Computed values

[DFT (PBE)] monoclinic HfSi₃O₈ [C2], neutral Si vacancy (site 2 of 2), calculated in a cell of 24 atoms: calculated widest gap near the Fermi level = 3.380 eV, calculated gap between filled and empty levels = 3.380 eV
[HSE03] beta-bismuth monoiodide [C2/m]: calculated widest gap near the Fermi level = 0.873 eV, calculated gap between filled and empty levels = 0.873 eV [experiment: band gap = 0.14 eV (ARPES on cleaved)]
[r2SCAN meta-GGA] triclinic TeSe₅ [P1], Bi incorporated on the Se sublattice (site 1 of 5), on 1 of 25 sublattice sites: calculated widest gap near the Fermi level = 0.710 eV, calculated gap between filled and empty levels = 0.000 eV
[PBEsol0] vacancy-ordered double perovskite cesium hexachlorogermanate [Fm3̄m], Sn incorporated on the Ge sublattice, on 1 of 4 sublattice sites (remark: doubtful): calculated widest gap near the Fermi level = 4.328 eV
[DFT (PBEsol)] tetragonal YAgCs₂Cl₆ [I4/mmm]: calculated widest gap near the Fermi level = 3.687 eV, calculated gap between filled and empty levels = 3.687 eV
[PBEsol+D3] tetragonal ZnBeO₂ [I4̄2d], neutral O vacancy, calculated in a cell of 32 atoms: calculated widest gap near the Fermi level = 1.762 eV, calculated gap between filled and empty levels = 1.762 eV
[PBE0] orthorhombic TiHf₃O₈ [Fmm2]: calculated widest gap near the Fermi level = 5.860 eV, calculated gap between filled and empty levels = 5.860 eV
[WC] B1 sodium fluoride: calculated widest gap near the Fermi level = 6.284 eV, calculated gap between filled and empty levels = 6.284 eV [experiment: band gap = 11.5 eV (approximate)]
[r2SCAN meta-GGA] MoSSe, Cl incorporated on the Se sublattice in a sheet, 8.33% Cl doping (remark: doubtful: a missing or small moment may come from starting with too little spin, or none): calculated widest gap near the Fermi level = 1.448 eV, calculated gap between filled and empty levels = 0.000 eV
[DFT (PBE)] orthorhombic HgCd₇Se₆Te₂ [Amm2]: calculated widest gap near the Fermi level = 0.250 eV, calculated gap between filled and empty levels = 0.250 eV
[r2SCAN meta-GGA] Na6O2BrCl [Fm-3m], S substituting for Cl, 1 in 4: calculated widest gap near the Fermi level = 2.796 eV, calculated gap between filled and empty levels = 0.000 eV
[HSE06@PBE] rhombohedral AlInSb₂ [R3m]: calculated widest gap near the Fermi level = 0.892 eV, calculated gap between filled and empty levels = 0.892 eV